1. Mn2RuPtAs2 (Pmn21, no. 31): optB88-vdW (remark: doubtful: it includes the strain energy of another functional's geometry) E_f -0.08 eV atom⁻¹
2. Zr2V3Ni (R-3m, no. 166): PBEsol E_f -0.14 eV atom⁻¹
3. SnTi3C2Ge2 (P3m1): PBE E_f 0.21 eV atom⁻¹
4. MnCuGa2 (P4/mmm, no. 123): PBE (remark: doubtful: it includes the strain energy of another functional's geometry) E_f -0.06 eV atom⁻¹
5. CuMn7C2 (P4/mmm, no. 123): r2SCAN (remark: doubtful: it includes the strain energy of another functional's geometry) E_f 0.31 eV atom⁻¹
6. ScV5Si5 (C2/m, no. 12): PBE E_f -0.61 eV atom⁻¹
7. MnFe2Ni (P3m1, no. 156): SCAN (remark: doubtful: it includes the strain energy of another functional's geometry) E_f 0.27 eV atom⁻¹
8. MnZnTe2 (R3m, no. 160): PBE (remark: not the ground state; doubtful: it includes the strain energy of another functional's geometry) E_f -0.25 eV atom⁻¹
9. HfZrGe2O8 (P2, no. 3): MACE-MPA-0 (machine-learned potential) E_f -2.61 eV atom⁻¹
10. GeH2 (P212121): LDA E_f 0.24 eV atom⁻¹
11. LiNbO3-type magnesium titanate (R3c, no. 161): PBE (remark: doubtful: it includes the strain energy of another functional's geometry) E_f -2.92 eV atom⁻¹; vs experiment: MgTiO3 (R-3): formation enthalpy = -1576.2 kJ/mol
12. B2 TiAu (Pm-3m): PBE E_f -0.33 eV atom⁻¹
13. WMo (R-3m, no. 166): PBEsol E_f 0.40 eV atom⁻¹
14. RuNiSi4 (R-3m): PBEsol E_f -0.40 eV atom⁻¹
15. Y2Sc3N5 (Immm, no. 71): PBE (remark: doubtful: it includes the strain energy of another functional's geometry) E_f -1.86 eV atom⁻¹
16. Ce3ZrO8 (P4/mmm, no. 123): PBEsol E_f -3.52 eV atom⁻¹
17. BaSrZnO3 (Imm2): PBE (remark: doubtful: it includes the strain energy of another functional's geometry) E_f -2.11 eV atom⁻¹
18. Na2H2SbI (Pm, no. 6): PBE E_f -0.40 eV atom⁻¹
19. Tl6Sb5Bi (P-4m2, no. 115): PBEsol (remark: doubtful: it includes the strain energy of another functional's geometry) E_f 0.20 eV atom⁻¹
20. AgBGe (P63/mmc, no. 194): BLYP (remark: doubtful: it relaxed to a cell whose proportions differ from the given one's by over 8%) E_f 0.57 eV atom⁻¹
21. Mn2HgTe3 (I-4m2), spins ferromagnetic: r2SCAN E_f -0.44 eV atom⁻¹
22. NiAs-type chromium antimonide, initial symmetry P63/mmc: AM05 (remark: doubtful: it includes the strain energy of another functional's geometry) E_f 0.24 eV atom⁻¹; vs experiment: formation enthalpy = -5.999 kJ/mol (powder, 298 K, high-temperature direct synthesis calorimetry)
23. SnMoS3Se (P3m1): rVV10 E_f -0.42 eV atom⁻¹
24. CCr2 (P-3m1, no. 164): LDA (remark: doubtful: it includes the strain energy of another functional's geometry) E_f -0.11 eV atom⁻¹
25. IrC (Pnma, no. 62): PET-OMAD-S (machine-learned potential) (remark: doubtful: it relaxed to a cell whose proportions differ from the given one's by over 8%) E_f 0.82 eV atom⁻¹
26. HfZr3O8 (C222, no. 21): PBEsol (remark: doubtful: it includes the strain energy of another functional's geometry) E_f -3.54 eV atom⁻¹
27. CoPt3Ni4Si8 (Cm, no. 8): PBEsol E_f -0.66 eV atom⁻¹
28. Sn5Ge3O8 (Cm, no. 8): vdW-DF-C09 (remark: doubtful: it includes the strain energy of another functional's geometry) E_f -1.34 eV atom⁻¹
29. Ga4PAs2Sb (P1, no. 1), P1-ordered, unlike-pair fraction 80%: PET-OMat-S (machine-learned potential) E_f -0.28 eV atom⁻¹
30. chromium diselenide (P-3m1, no. 164): rev-vdW-DF2 E_f -0.44 eV atom⁻¹
31. SrTiO2Se (Pmm2, no. 25): PBEsol E_f -2.43 eV atom⁻¹
32. In4AlAsSb4 (R-3m, no. 166): PBEsol E_f 0.00 eV atom⁻¹